Simulation summary

When ordered Sc0.5In0.5N (P-4m2) is calculated with WC, the harmonic average of the effective mass of holes over crystal directions is 1.085 m_0.
When wurtzite magnesium selenide is calculated with MACE-MPA-0 (machine-learned potential), the V/N is 27 Å3/atom.
We ran PET-OMAD-S (machine-learned potential) on ordered AlSb0.25P0.75 (P-43m) and found that its B0 is 72 GPa.
When unstrained SiC (zincblende, F-43m) is measured, the electron mass is 0.31 m_e. When 3C-silicon carbide (F-43m) ([110] axis strained by +2.4%, remaining dimensions unchanged) is calculated with DFT-PBE (remark: doubtful: the result may have an error that comes from the set-up or the analysis), the me* is 0.30 m_0.
When C16 Zr2Ni (I4/mcm) (on the lattice of Zr2Si) is calculated with DFT-PBEsol, the ρ × λ parallel to the c axis is 14.14 10⁻¹⁶ Ω m².
When ZnS (P63mc) is measured, the band gap is 3.91 eV (2H, 2 K, gap at Gamma). We ran GW (G0W0@PBE) on hexagonal zinc sulfide and found that its calculated E_gap is 3.4 eV.
We ran DFT-PBEsol on ordered Mg0.5Zn0.5O (P-6m2) ([1-100] axis strained by +2%, remaining dimensions unchanged) and found that its frequency of the lowest Γ-point optical mode (negative values denote imaginary frequencies) is 193.6 cm-1.
As measured, Cu2O (Pn-3m) at ambient pressure has a band gap of 2.0 eV (0 K). When cuprite cuprous oxide (pressurized to 16 GPa) is calculated with DFT-r2SCAN, the calculated min. direct gap is 1.024 eV.
We ran DFT-PBEsol on RuCoGa2 (P4/mmm) and found that its mass per unit volume is 9.980 g/cm³, its mean NN distance is 2.512 angstrom, its a is 2.931 angstrom, its unit cell dimension c is 5.801 angstrom and its average distance from the Ga site to its 14 nearest neighbors is 2.697 angstrom.
We ran DFT-PBE on D022 titanium trialuminide (I4/mmm) and found that its V/N is 16 Å3/atom.
In experiments on unstrained HfNiSn (F-43m), the thermal conductivity is 12 W/(m K) (300 K). In experiments on unstrained HfNiSn (MgAgAs type, F-43m), the thermal conductivity is 7 W/(m K) (298 K, approximate value). In experiments on unstrained HfNiSn (half-Heusler, F-43m), the thermal conductivity is 6.7 W/(m K) (298 K). We ran PET-OMAD-S (machine-learned potential) on half-Heusler hafnium nickel tin (under biaxial strain of +3.6% in the (001) plane) and found that its Tr(κL)/3 at 300 K is 10.60 W m-1 K-1, its lattice contribution to the thermal conductivity normal to the c axis at 300 K is 9.516 W m-1 K-1, its c-axis component of the lattice thermal conductivity tensor at 300 K is 12.77 W m-1 K-1 and its lattice thermal conductivity (κxx + κyy + κzz)/3 at 300 K with one isotope per element is 10.83 W m-1 K-1.
As measured, NbN (P63/mmc) at ambient pressure has a volume of 10.55 Å³/atom (diffraction). When δ′-niobium nitride (pressurized to 12 GPa) is calculated with revPBE, the V/N is 10 Å3/atom.
We ran DFT-r2SCAN on Ti3VCN3 (P4mm) and found that its formation enthalpy is -1.6 eV atom⁻¹.
When KSnP (P6_3/mmc) (lattice parameters set to KZnP values) is calculated with DFT-r2SCAN, the mean NN distance is 2.715 angstrom and the average distance from the Sn site to its 3 nearest neighbors is 2.344 angstrom.
We ran DFT-PBEsol on Nowotny–Juza lithium zinc arsenide (under biaxial strain of -3% in the (001) plane) and found that its strain-induced change in total energy is 12.64 meV per atom and its mean biaxial stress (tension positive) is -4.062 GPa.
When NbTa2CN2 (P-6m2) is calculated with DFT-r2SCAN, the formation enthalpy is -1.0 eV atom⁻¹.
We ran DFT-PBEsol on MoTaC2 (R3m) and found that its formation enthalpy is 0.2 eV atom⁻¹.
When unstrained MgO (Fm-3m) is measured, the electron mobility is 10 cm²/(V s). We ran PBEsol on HSE06 bands+SOC on magnesium oxide (Fm-3m) (strained +6.75% in shear between [001] and [110]) and found that its isotropic average of the electron mobility at T = 300 K is 296.3 cm²/(V s).
When GaAl2AsN4 (I-42m) is calculated with DFT-PBEsol, the V/N is 12 Å3/atom.
We ran DFT-PBE on YNiBC (P4/nmm) and found that its mean density of states in a window of roughly ±0.2 eV centred on EF is 0.190 states/eV per atom.
We ran PET-OMAD-S (machine-learned potential) on ZrSi2-type hafnium disilicide and found that its VRH shear modulus G is 90.48 GPa, its VRH Young's modulus is 221.1 GPa, its Poisson's ratio (Voigt–Reuss–Hill average) is 0.222, its longitudinal wave velocity of the polycrystalline aggregate is 5.569 km/s, its polycrystalline shear wave velocity is 3.329 km/s and its elastic Debye temperature θD is 436.1 K.
When ordered Sn0.5Ge0.5 (F-43m) (under biaxial strain of -1.6% in the (001) plane) is calculated with r2SCAN+D3(BJ), the V/N is 28 Å3/atom.
When BeRh (Pm-3m) is measured, a = 2.739 Å (CsCl type, X-ray diffraction) and the density is 9.036 g/cm³ (X-ray density). When CsCl-type BeRh is calculated with DFT-PBEsol, the a is 2.754 angstrom, the mass per unit volume is 8.902 g/cm³, the mean NN distance is 2.385 angstrom and the average bond length from Be to its 8 closest atoms is 2.385 angstrom.
When CsCl-type ZrRu (under biaxial strain of -1.5% in the (001) plane) is calculated with DFT-PBE, the mean density of states in a window of roughly ±0.2 eV centred on EF is 0.314 states/eV per atom, the isotropically averaged Drude plasma energy is 4.842 eV, the ħω_p,ab is 4.923 eV, the c-axis unscreened plasma energy is 4.676 eV, the ρ0λ averaged over transport directions is 16.41 10⁻¹⁶ Ω m² and the ρ0λ within the basal plane is 15.88 10⁻¹⁶ Ω m².
We ran rSCAN on calcite calcium carbonate (R-3c) and found that its harmonic average of the effective mass of holes over crystal directions is 2.622 m_0.
When ε-zirconium dihydride (I4/mmm) (uniaxial strain ε = -3.6% along [100]) is calculated with DFT-PBE, the mean density of states in a window of roughly ±0.2 eV centred on EF is 0.294 states/eV per atom, the avg. Fermi velocity vF is 3.455 10⁵ m/s, the isotropically averaged Drude plasma energy is 3.446 eV, the ρ0λ averaged over transport directions is 17.33 10⁻¹⁶ Ω m², the strain-induced change in total energy is 4.734 meV per atom and the uniaxial tensile stress (negative in compression) is -3.269 GPa.
When TaNbRu2Sb2 (P-4m2) is calculated with WC (remark: doubtful: it includes the strain energy of another functional's geometry), the mixing energy relative to TaRuSb and NbRuSb in the F-43m structure is -1.404 meV per atom.
When PtCu2 (I4/mmm) is calculated with DFT-PBE, the calculated E_gap is 0.0 eV.
We ran DFT-r2SCAN on IrCuAl2 (P4/mmm) and found that its V/N is 13 Å3/atom.
When NaScS2 (R-3m) is calculated with DFT (LDA), the V/N is 19 Å3/atom.
We ran DFT-PBE on Sc2BC2 (I4/mmm) and found that its mean density of states in a window of roughly ±0.2 eV centred on EF is 0.378 states/eV per atom.
When TaMoN2 (P63/mmc) is calculated with DFT-PBEsol, the B0 is 367 GPa.